Calculated properties

1. InGa$_{3}$PAs$_{3}$ [Pmm2], in the unit cell of InGa$_{3}$PSb$_{3}$: vdW-DF-C09 calculated band gap E$_{g}$ 0.0 eV
2. C$_{6}$H$_{6}$INO [P2$_{1}$], pressure: 0.5 GPa: GAM calculated band gap E$_{g}$ 3.1 eV
3. intermetallic Pt$_{7}$Ni [Fm$\bar{3}$m], uniaxial [111] strain of -2%: HSEsol calculated band gap E$_{g}$ 0.0 eV
4. Mo$_{3}$RuCN [Imm2], uniaxial [100] strain of -1%: r²SCAN calculated band gap E$_{g}$ 0.0 eV
5. CaIrO3-type Al$_{2}$O$_{3}$: GLLB-SC calculated band gap E$_{g}$ 8.0 eV; vs expt.: Al2O3 (α, R-3c): band gap 8.8 eV (300 K)
6. MgZnSn$_{2}$P$_{4}$O$_{16}$ [C2/m]: LDA calculated band gap E$_{g}$ 2.8 eV
7. GaAl$_{4}$PAs$_{4}$ [R3m], in the unit cell of InAl$_{4}$PAs$_{4}$: HLE17 calculated band gap E$_{g}$ 1.4 eV
8. ordered MgTe₀.₂₅Se₀.₂₅S₂.₅ [P-1], external pressure of 3 GPa: N12-SX calculated band gap E$_{g}$ 0.0 eV
9. aluminum tantalum carbide (Al$_{4}$TaC$_{5}$) [I4/m]: PBEsol calculated band gap E$_{g}$ 0.0 eV
10. tungsten arsenide (WAs) [Cmcm], +3% (001) biaxial strain, out-of-plane dimension fixed: PBEsol calculated band gap E$_{g}$ 0.0 eV
11. hafnium titanium cobalt silicide (HfTiCoSi$_{2}$) [I$\bar{4}$m2]: PBEsol calculated band gap E$_{g}$ 0.0 eV
12. AgC$_{2}$N$_{3}$ [Pnma], pressure: 8 GPa: M06-HF calculated band gap E$_{g}$ 10.0 eV
13. magnesium cadmium sulfide (MgCd$_{3}$S$_{4}$) [R3m]: r²SCAN calculated band gap E$_{g}$ 1.9 eV
14. AgAlSiSe$_{4}$ [I$\bar{4}$]: v2-sregTM calculated band gap E$_{g}$ 2.1 eV
15. Mg2ScVO6 [R3]: r²SCAN calculated band gap E$_{g}$ 2.6 eV
16. C18H10Cl2O2S2 [P-1]: rev-vdW-DF2 calculated band gap E$_{g}$ 1.3 eV; vs expt.: optical gap 2.08 eV (295 K, optical spectroscopy)